Calculated properties

K2Mo2O7 [P-1] / LDA / volume per atom: 14.6 Å³ per atom [experimental value: volume 15.79 Å³/atom (diffraction)]
B11 TiAg / PBE+D3 / volume per atom: 16.6 Å³ per atom [experimental value: TiAg (P4/mmm): volume 17.17 Å³/atom (diffraction)]
kesterite Cu2ZnSnS4 / RPBE / volume per atom: 21.2 Å³ per atom [experimental value: volume 20.02 Å³/atom (293 K, diffraction)]
YNi2B2C [I4/mmm] / PBE0 / volume per atom: 10.6 Å³ per atom
tetragonal Fe2B [I4/mcm, No. 140] / HSE06 / volume per atom: 9.6 Å³ per atom [experimental value: volume 9.24 Å³/atom (diffraction)]
L12 ErPt3 / BLYP / volume per atom: 18.3 Å³ per atom [experimental value: volume 16.63 Å³/atom (diffraction)]
PtHg2 [P4/mmm] / rVV10 / volume per atom: 23.7 Å³ per atom [experimental value: volume 21.33 Å³/atom (diffraction)]
TaMn2 Laves phase / BEEF-vdW / volume per atom: 13.4 Å³ per atom [experimental value: volume 13.26 Å³/atom (diffraction)]
ilmenite-type MgTiO3 / AM05 / volume per atom: 10.2 Å³ per atom [experimental value: volume 10.26 Å³/atom (diffraction)]
huntite-type GdFe3(BO3)4 / r2SCAN0 / volume per atom: 9.9 Å³ per atom [experimental value: volume 9.87 Å³/atom (297 K, diffraction)]
rock-salt YN [Fm-3m] / r2SCAN / volume per atom: 14.7 Å³ per atom [experimental value: volume 14.65 Å³/atom (diffraction)]
rocksalt NbC [Fm-3m, No. 225] / optB86b-vdW / volume per atom: 11.2 Å³ per atom [experimental value: volume 11.16 Å³/atom (diffraction)]
SiP2O7 [Pa-3, No. 205] / B3LYP / volume per atom: 11.4 Å³ per atom [experimental value: SiP2O7 (P21/c): volume 11.01 Å³/atom (diffraction)]
zincite (ZnO) / vdW-DF2 / volume per atom: 13.0 Å³ per atom [experimental value: volume 11.90 Å³/atom (293 K, diffraction)]
bixbyite-type Tm2S3 / BEEF-vdW / volume per atom: 24.9 Å³ per atom [experimental value: volume 24.35 Å³/atom (diffraction)]
OsO4 (osmium oxide) [C2/c, No. 15] / B3LYP (remark: it relaxed far from the starting structure) / volume per atom: 26.5 Å³ per atom [experimental value: OsO4 (C2): volume 16.43 Å³/atom (diffraction)]